{"compound": "C54 TiSi₂", "space_group": "Fddd, orthorhombic", "system": "(100) face, thickness t = 4.8 Å", "method": "PBE", "density of states within about 0.2 eV of the Fermi level [states/eV per atom]": 0.636}
{"compound": "trigonal Te", "space_group": "P3₁21, trigonal", "system": "neutral fluorine interstitial, supercell size: 27 atoms, reference: pure elements", "method": "PET-MAD-S 1.6 (machine-learned potential)", "defect formation energy [eV]": -1.7}
{"compound": "CoNiGeSi", "space_group": "P2₁/m, monoclinic", "system": "(010) face, thickness t = 6.5 Å", "method": "PBE", "density of states within about 0.2 eV of the Fermi level [states/eV per atom]": 0.728}
{"compound": "Ti2NbCN2", "space_group": "Imm2", "system": "P substituting for N (site 2 of 2), 25% P", "method": "r2SCAN+rVV10", "density of states within about 0.4 eV of the Fermi level [states/eV per atom]": 0.335}
{"compound": "Zn₂SnSiO₆", "space_group": "R3, rhombohedral", "system": "copper on the zinc site (6-fold site), on 1 of 8 sublattice sites", "method": "PBE", "net spin moment of the cell [μB]": 0.999, "largest spin moment on one atom [μB]": 0.623}
{"compound": "TiSi₄C₅", "space_group": "R3m, rhombohedral", "system": "phosphorus on the carbon site (site 2 of 5), on 1 of 20 sublattice sites", "method": "PBE+rVV10L", "remark": "doubtful: it includes the strain energy of another functional's geometry", "substitution energy [eV]": 1.4}
{"compound": "columbite-type SnO₂", "system": "(001) face, thickness t = 5.3 Å", "method": "r2SCAN", "ionization energy [eV]": 7.6, "observed": "SnO2 (rutile, P42/mnm): ionisation energy = 8.5 eV"}
{"compound": "Ca₄SbAsSe", "space_group": "P3m1, trigonal", "method": "GLLB-SC", "hole mass (harmonic mean over directions) [m_e]": 3.436}